How well do first-principles methods describe C8H10N4 (P21/c)?

Volume: calculated: r²SCAN+rVV10 8.09 Å³/atom | expt.: 8.75 Å³/atom (293 K, diffraction); 9.41 Å³/atom (293 K, diffraction)